First-principles data

compound & symmetry & system & theory & remark & result & experiment \\
\hline
cubic perovskite BaTiO$_3$ & - & - & PW91 & - & calculated energy band gap 1.75 eV & band gap = 3.41 eV (thermal gap from high-temperature equilibrium conductivity (above 600 C), conductivity minimum vs PO2) \\
ordered Sr$_{0.5}$Ca$_{0.5}$O & P-6m2 & +1% strain applied along the [1-100] axis & PBEsol & - & orientationally averaged effective hole mass (harmonic average) 0.781 m_0; E(ε) − E(0) 0.568 meV per atom; axial stress under uniaxial loading (tensile positive) 1.385 GPa & - \\
VPt$_3$Se$_8$ & P-3m1 & +2% strain applied along the [1-100] axis & PBE & - & electronic DOS in a window of about ±0.4 eV centered on the Fermi energy 0.384 states/eV per atom; spin polarisation near the Fermi level 43.64 %; largest atomic spin magnetic moment 2.088 μ_B & - \\
BiAlPd$_4$Y$_4$ & P4/m & -1.5% uniaxial strain along [100] & PW91 & doubtful & E(ε) − E(0) 1.269 meV per atom & - \\
Li3FeN2 & Ibam & +1.8% shear strain between [001] and [100] & RPBE & - & electronic DOS in a window of about ±0.4 eV centered on the Fermi energy 0.351 states/eV per atom; spin polarisation near the Fermi level -40.04 %; largest atomic spin magnetic moment 0.830 μ_B & - \\
LiPbI$_3$ & Pm-3m & - & LDA & - & average electron effective mass 0.13 m_0 & - \\
ordered ZnS$_{0.5}$Se$_{0.5}$ & P3m1 & (0001)-plane biaxial strain: +0.75% & LDA & - & V/N 20.4 A^3/atom & - \\
ordered Ge$_{0.3}$Si$_{0.7}$ & R3m & (010)-plane biaxial strain: +0.8% & PET-OMAD-S (machine-learned potential) & - & V/N 21.0 A^3/atom & - \\
Pt$_3$CoGeSi$_3$ & Pm & - & MACE-MPA-0 (machine-learned potential) & - & V/N 14.7 A^3/atom & - \\
wurtzite AlAs & P6$_3$mc & - & HSE06@PBE & - & calculated min. direct gap 2.505 eV & AlAs (zinc blende, F-43m): smallest direct gap = 3.03 eV (300 K) \\
TaSnS$_4$ & - & two-dimensional (2D) nanosheet, uniaxially strained in-plane by +1.5%, normal to a shortest lattice vector, remaining dimensions unchanged & LDA & - & electronic DOS in a window of about ±0.2 eV centered on the Fermi energy 0.420 states/eV per atom; E(ε) − E(0) 2.210 meV per atom; uniaxial stress as force per unit width (positive for tension) 1.109 N/m & - \\
WO$_3$ & Pm-3m & uniaxial [111] strain of +2.4%, laterally clamped & r²SCAN & - & lowest optical-branch frequency at the BZ center (negative for an imaginary mode) -312.1 cm-1 & - \\
ordered InGa$_{0.5}$Al$_{0.5}$O$_3$ & Cm & (100)-plane biaxial strain: -1.2% & mBJ & - & average electron effective mass 0.36 m_0 & - \\
FePtPdNi & Cmmm & (001)-plane biaxial strain: -0.75% & EAM (force field) & - & E(ε) − E(0) 1.164 meV per atom; avg. in-plane stress (+ = tension) -1.929 GPa & - \\
TaPtS$_4$ & P2/m & under 0.5 GPa & r2SCAN+D3(BJ) & - & unit-cell edge length a 5.602 Å; lattice parameter b 3.503 Å; cell length c 5.990 Å; crystal density 7.124 g/cc; mean distance to the closest neighbouring atom 2.420 Å; minimum distance from Pt to its nearest neighbors 2.416 Å & - \\
CaAl$_2$HfO$_6$ & P4/mmm & under 6 GPa & PBE & - & calculated energy band gap 2.21 eV & - \\
NiSnO$_2$Cl$_2$ & - & two-dimensional (2D) nanosheet, +1.5% uniaxial strain along the shortest lattice vector & PBE+U & - & largest atomic spin magnetic moment 1.735 μ_B & - \\
AlN & - & (11-20)-plane biaxial strain: -1.5% & PBE & without LO-TO splitting & top zone-centre optical mode 725 cm-1 & AlN (F-43m): highest zone-centre phonon = 646 cm⁻¹ (film, infrared spectroscopic ellipsometry) \\
BaSrFeBiSe6 & F-43m & - & MACE-MPA-0 (machine-learned potential) & - & V/N 28.9 A^3/atom & - \\
Mg2GeSnN4 & Pc & - & PBE & - & V/N 13.2 A^3/atom & - \\
GaAlN2 & R-3m & - & PET-MAD-S 1.6+D3(BJ) (machine-learned potential) & - & V/N 8.7 A^3/atom & - \\
ordered Mg$_{0.5}$Zn$_{0.5}$Se & P3m1 & - & PBE & - & average electron effective mass 0.14 m_0 & - \\
Ba$_2$SnTiO$_6$ & P4/mmm & - & revPBE & - & orientationally averaged effective hole mass (harmonic average) 1.345 m_0 & - \\
Sr$_2$GaVO$_6$ & P4/mmm & - & PET-OMat-S (machine-learned potential) & - & isotropic shear modulus μ (Hill approximation) 89.01 GPa; Hill-averaged Young's modulus 222.6 GPa; C$_{11}$ 264.8 GPa; C$_{12}$ 105.2 GPa; C$_{13}$ 95.37 GPa; C$_{33}$ 223.3 GPa & - \\